Formula	Symmetry	Method	Volume [Å³/atom]	experiment
sodium zinc arsenide (NaZn4As3)	R-3m, #166	DFT-r2SCAN	20.2	volume = 20.61 Å³/atom (200 K, diffraction)
Na2BaSi2O6	P2_1, #4	DFT-r2SCAN	14.1	volume = 14.02 Å³/atom (diffraction)
Hf4AuC2N	R-3m, #166	DFT-r2SCAN	14.2	-
Cs16TlAg7Nd8Br48	Fm-3m	HSEsol	36.9	-
titanium osmium sulfide (Ti7OsS24)	Cm, #8	r²SCAN+rVV10	18.7	-
LiMgPdGa	F-43m	r²SCAN+rVV10	14.9	-
intermetallic MgZrAg	P4/nmm, #129	DFT-r2SCAN	20.4	-
KFeAs2O7	P-1, #2	r²SCAN+rVV10	13.9	-
AgGeAsS	R3m, #160	DFT-r2SCAN	23.1	-
Li4Mn3Fe3Nb2O16	P1	DFT-r2SCAN	10.4	-
chalcopyrite LiGaTe2	I-42d, #122	r²SCAN+rVV10	29.6	-
copper zinc gallium telluride (CuZn2GaTe4)	I-42m, #121	HSEsol	27.3	-